DFT results

TiAl2 (Fm-3m)
functional: revPBE
density of states within about 0.2 eV of the Fermi level: 0.636 states/eV per atom
mean Fermi velocity: 4.168 10⁵ m/s

rhombohedral Li3In2 (#166)
functional: r2SCAN
density of states within about 0.2 eV of the Fermi level: 0.197 states/eV per atom
Drude plasma energy (mean over directions): 5.582 eV
Drude plasma energy (in the basal plane): 5.934 eV
Drude plasma energy (along c): 4.800 eV
resistivity times mean free path, ρλ (mean over directions): 16.75 10⁻¹⁶ Ω m²
resistivity times mean free path, ρλ (in the basal plane): 14.91 10⁻¹⁶ Ω m²

rhombohedral nickel monoaluminide (NiAl) (#166)
functional: r2SCAN
density of states within about 0.2 eV of the Fermi level: 0.383 states/eV per atom
mean Fermi velocity: 6.552 10⁵ m/s
Drude plasma energy (mean over directions): 6.441 eV
Drude plasma energy (in the basal plane): 5.544 eV
Drude plasma energy (along c): 7.938 eV
resistivity times mean free path, ρλ (mean over directions): 9.196 10⁻¹⁶ Ω m²

CsCl-type ScPt
functional: PBEsol
density of states within about 0.2 eV of the Fermi level: 0.605 states/eV per atom
mean Fermi velocity: 7.288 10⁵ m/s
Drude plasma energy (mean over directions): 7.333 eV
resistivity times mean free path, ρλ (mean over directions): 7.154 10⁻¹⁶ Ω m²

tetragonal Ti2Li (#139)
functional: PBEsol
density of states within about 0.2 eV of the Fermi level: 0.779 states/eV per atom
mean Fermi velocity: 3.039 10⁵ m/s
Drude plasma energy (mean over directions): 3.581 eV
Drude plasma energy (in the basal plane): 3.509 eV
Drude plasma energy (along c): 3.722 eV
resistivity times mean free path, ρλ (mean over directions): 14.49 10⁻¹⁶ Ω m²

tetragonal TiMoSi (#109)
functional: PBEsol
remark: doubtful
density of states within about 0.2 eV of the Fermi level: 0.678 states/eV per atom

tetragonal InBAs2 (#115)
functional: LDA
remark: doubtful
density of states within about 0.2 eV of the Fermi level: 0.040 states/eV per atom

palladium (Pd), -1.2% strain applied along the [001] axis
functional: PBE
density of states within about 0.2 eV of the Fermi level: 2.248 states/eV per atom
mean Fermi velocity: 2.784 10⁵ m/s
Drude plasma energy (mean over directions): 6.991 eV
Drude plasma energy (in the basal plane): 7.007 eV
Drude plasma energy (along c): 6.958 eV
resistivity times mean free path, ρλ (mean over directions): 4.322 10⁻¹⁶ Ω m²
measured: unstrained Pd (Fm-3m): plasma energy = 5.67 eV (from infrared Drude fit, optical), plasma energy = 5.46 eV (Drude fit by eye to infrared optical constants)